Computed values

crystal	symmetry	case	observed	functional	mean atomic volume [A^3/atom]
Zr2TaB6	R-3m	-	-	DFT (PBE)	9.9
Ga2InN3	P3m1	-	-	TPSS	13.0
GaAs	-	pressure: 2 GPa	GaAs (F-43m) at ambient pressure: volume 22.59 Å³/atom (diffraction)	bond-order (force field)	22.1
GaN	-	(0001)-plane biaxial strain: -1.5%	unstrained GaN (P63mc): volume 11.52 Å³/atom (diffraction)	Tersoff (force field)	11.2
zinc-blende AlAs	F-43m	-1.5% uniaxial strain along [110]	unstrained AlAs (F-43m): volume 22.67 Å³/atom (diffraction)	DFT (PBEsol)	22.7
hexagonal VB2	-	-	volume 7.82 Å³/atom (diffraction)	r2SCAN meta-GGA	7.8
ordered RbI0.5Br0.5	P4/mmm	-	-	PET-OMAD-S (machine-learned potential)	44.7
B2 ScAg	-	-	volume 19.86 Å³/atom (diffraction)	DFT (PBEsol)	19.3